rock-salt indium nitride, S on the N site, site fraction 1/16 | PBEsol | a 4.714 angstrom | average distance from the dopant site to its 6 nearest neighbors 2.520 angstrom | ΔV/V (per-atom volumes) 4.408 %
orthorhombic VNbO<sub>4</sub> (F222) | PBEsol | a 5.456 angstrom | length of lattice vector b 5.457 angstrom | unit cell dimension c 9.629 angstrom | theoretical density 4.815 g/cm³ | ⟨d<sub>NN</sub>⟩ 1.969 angstrom | average distance from V to its 6 nearest neighbors 1.987 angstrom
rhombohedral ZnScGaO<sub>4</sub> (R3m) | PBEsol | a 3.274 angstrom | unit cell dimension c 25.51 angstrom
monoclinic WMoTe<sub>4</sub> (P2<sub>1</sub>/m) | PBE+D3(BJ) | a 6.299 angstrom | length of lattice vector b 3.478 angstrom | unit cell dimension c 13.46 angstrom
tetragonal cadmium chromium selenide (I4<sub>1</sub>/amd), P on the Se site, site fraction 1/16 | PBEsol | a 7.526 angstrom | unit cell dimension c 10.65 angstrom | average distance from the dopant site to its 4 nearest neighbors 2.403 angstrom | ΔV/V (per-atom volumes) -1.174 %
SrGe2 (P-3m1) | PBEsol | a 4.121 angstrom | unit cell dimension c 5.057 angstrom [measured: a = 4.104, c = 5.165 Å (diffraction)]
K4HgP2 (R-3m) | r²SCAN | a 5.652 angstrom | unit cell dimension c 27.12 angstrom [measured: a = 5.671, c = 26.977 Å (diffraction)]
cubic scandium nitride, Si on the N site, site fraction 1/16 | PBE | a 4.582 angstrom | average distance from the dopant site to its 6 nearest neighbors 2.456 angstrom | ΔV/V (per-atom volumes) 4.322 %
trigonal SiGe (P3m1), B on the Si site (site 4 of 6), site fraction 1/18 | PBEsol | a 3.876 angstrom | unit cell dimension c 19.28 angstrom | average distance from the dopant site to its 4 nearest neighbors 2.110 angstrom | ΔV/V (per-atom volumes) -2.418 %
ZrTa6 (R-3) | PBEsol | a 12.39 angstrom | unit cell dimension c 2.870 angstrom | theoretical density 15.36 g/cm³ | ⟨d<sub>NN</sub>⟩ 2.817 angstrom | average distance from Zr to its 8 nearest neighbors 2.908 angstrom
ZrO2, (100) film, about 9 Å thick | PBE | a 3.611 angstrom | length of lattice vector b 5.266 angstrom | ⟨d<sub>NN</sub>⟩ 2.059 angstrom | vertical distance between the top and bottom atoms 7.372 angstrom
monoclinic SiGe<sub>5</sub>N<sub>8</sub> (Pm), Ce on the Ge site (site 5 of 5), site fraction 1/10 | PBEsol | a 8.164 angstrom | length of lattice vector b 3.087 angstrom | average distance from the dopant site to its 4 nearest neighbors 2.138 angstrom | ΔV/V (per-atom volumes) 4.854 %